Computed values

compound & symmetry & case & theory & remark & result & experiment \\
\hline
niobium telluride Nb5Te2 & I4/mmm, tetragonal & - & r2SCAN+D3(BJ) & - & ΔH_f -0.28 eV atom⁻¹ & - \\
Ni5GeAs & P4/mmm & - & HSE06 & - & calculated VBM–CBM gap 0.00 eV & - \\
MnK2Cl4Br2 & I4/mmm, tetragonal & uniaxial strain ε = +1.2% along [001] & PBEsol & - & largest atomic spin magnetic moment 2.877 μ_B; E_MAE (easy axis > 0) -0.039 meV per atom; E_MCA/V (easy axis positive) -0.241 MJ/m³; μ_orb of the most magnetic element -0.004 μ_B; energy relative to the unstrained structure 0.126 meV per atom; uniaxial stress σ (positive in tension) 0.173 GPa & - \\
Pd-Cu-Al compound PdCu2Al3 & P4/mmm, tetragonal & - & EAM (force field) & doubtful: it relaxed to a cell whose proportions differ from the given one's by over 8% & C11 81.52 GPa; C12 101.9 GPa; C13 89.74 GPa; C33 177.8 GPa; C44 38.46 GPa & - \\
Ta2Y3N5O2 & I4/mmm, tetragonal & at 15 GPa & r2SCAN & - & calculated VBM–CBM gap 0.70 eV & - \\
Ti2VSi3C6 & P3m1, trigonal & uniaxial strain ε = +2% along [11-20] & MACE-MPA-0 (machine-learned potential) & - & volume 11.6 Å³/atom & - \\
LaSH & P-6m2, hexagonal & - & r2SCAN & - & elastic Debye temperature θ_D 401.1 K & - \\
sodium lithium iridium hydride NaLi2IrH6 & P-3m1, trigonal & - & LDA & - & conduction-band effective mass 0.55 m_e & - \\
In5P2As3 & I-4m2, tetragonal & +1.6% (110) biaxial strain & PET-OMat-S (machine-learned potential) & - & volume 28.8 Å³/atom & - \\
Mg-Pd-Ga compound MgPd2Ga & Fm-3m, cubic & - & PBEsol & - & volume 14.7 Å³/atom & - \\
Co-Al compound Co2Al5 & P63/mmc, hexagonal & +0.8% (11-20) biaxial strain & r2SCAN & - & c-axis lattice parameter 7.571 Å; crystallographic density D_x 4.414 g/cc; mean distance to the closest neighbouring atom 2.369 Å; minimum first-shell distance around Al 2.328 Å; longest Al–neighbour distance in the first coordination sphere 3.092 Å; relative change in the (11-20) interplanar spacing -0.508 % & unstrained Co2Al5 (Co2Al5 type, P63/mmc): a = 7.671, c = 7.608 Å; unstrained Co2Al5 (P63/mmc): density 4.329 g/cm³ (X-ray) \\
barium bismuth copper telluride BaBiCuTe3 & Cmcm, orthorhombic & - & HLE16 & - & calculated VBM–CBM gap 1.13 eV & - \\
Ti-Mn-Fe compound Ti4Mn3Fe & I4/mmm, tetragonal & I4/mmm-ordered, unlike-pair fraction 42% & MACE-MPA-0 (machine-learned potential) & - & volume 13.1 Å³/atom & - \\
ScIrFeB2 & I-4m2 & - & MACE-MPA-0 (machine-learned potential) & - & Hill shear modulus 79.69 GPa; VRH-averaged elastic modulus E 207.6 GPa; C11 245.5 GPa; C12 169.0 GPa; C13 129.7 GPa; C33 236.9 GPa & - \\
Co-Mn-Ga compound Co2MnGa & P4/mmm, tetragonal & initial symmetry P4/mmm, configuration 2 & PBEsol+DMFT & - & largest long-lived d-shell local moment in the paramagnetic state 3.333 μ_B; maximum instantaneous local moment of a d shell 3.536 μ_B & - \\
indium gallium aluminum nitride In5GaAlN7 & R3m, rhombohedral & -1.5% [0001] uniaxial strain, lateral dimensions fixed & r2SCAN & - & conduction-band effective mass 0.14 m_e & - \\
Zn5Hg2S5Se2 & R3m, rhombohedral & +1.6% (0001) biaxial strain, out-of-plane dimension fixed & r2SCAN & - & reciprocal of the direction-averaged inverse hole effective mass 0.383 m_e; energy relative to the unstrained structure 4.995 meV per atom; mean in-plane stress (negative in compression) 2.294 GPa & - \\
potassium zirconium titanium oxide K2ZrTiO6 & Cm, monoclinic & uniaxial strain ε = -0.8% along [100] & WC & - & calculated direct gap E_g,dir 2.438 eV & - \\
Ca2SnO4 & I4/mmm & - & PBEsol & - & volume 13.7 Å³/atom & Ca2SnO4 (Pbam): volume 13.02 Å³/atom (diffraction) \\
plutonium silicide PuSi & Pnma, orthorhombic & - & PBEsol+SOC & - & net spin moment 2.58 μB per atom & saturation moment per atom 0.165 μB (saturation magnetisation) \\
calcium iron antimonide CaFeSb2 & P4/nmm, tetragonal & at 1 GPa & PBEsol & doubtful & E_MAE (easy axis > 0) -0.063 meV per atom & - \\
iron telluride FeTe & Cmcm, orthorhombic & keeping the VTe lattice & LDA & - & DOS near E_F (about ±0.4 eV) 1.596 states/eV per atom; largest atomic spin magnetic moment 2.243 μ_B & unstrained FeTe (P4/nmm): ordered moment 2.3 μB (for Fe, approximate) \\
InBi3S2Te4 & R3m, rhombohedral & - & r2SCAN+D3(BJ) & - & volume 30.6 Å³/atom & - \\
NaLa2TaO6 & P21/c & -1.5% biaxial strain in the (001) plane, other dimensions held & HSE06 & - & calculated VBM–CBM gap 5.77 eV & - \\
vanadium tin oxide V3SnO8 & P2, monoclinic & - & LDA+U & - & net spin moment 0.25 μB per atom & - \\
Fe-Co-Pt-Ni compound Fe4Co4PtNi & Amm2, orthorhombic & uniaxial strain ε = -3% along [001] & PBEsol & - & net spin moment 1.71 μB per atom & - \\
Mo-Co-Ni compound Mo3Co2Ni & P-6m2, hexagonal & - & vdW-DF-C09 & - & net spin moment 0.09 μB per atom & - \\
palladium gallium phosphide Pd5GaP & P4/mmm, tetragonal & - & HSE06 & - & ΔH_f -0.76 eV atom⁻¹ & - \\
NiSbSe4 & C2/m, monoclinic & at 0.5 GPa & r2SCAN+rVV10 & - & calculated VBM–CBM gap 0.00 eV & - \\
Rh-Cu-Al compound RhCu2Al3 & P-3m1, trigonal & - & r2SCAN & - & bulk elastic modulus 162 GPa & - \\
Ni-Ag compound Ni7Ag & Fmm2, orthorhombic & - & PET-OMat-S (machine-learned potential) & - & Hill shear modulus 65.15 GPa; VRH-averaged elastic modulus E 174.6 GPa; Poisson's ratio (Voigt–Reuss–Hill average) 0.340; polycrystalline longitudinal sound velocity 5.391 km s⁻¹; polycrystalline transverse sound velocity 2.655 km s⁻¹; elastic Debye temperature θ_D 391.5 K & - \\
Ni-Fe compound NiFe & P42/mmc, tetragonal & initialized in the P42/mmc phase & PBEsol & - & volume 10.8 Å³/atom & NiFe (P4/mmm): volume 11.49 Å³/atom (diffraction) \\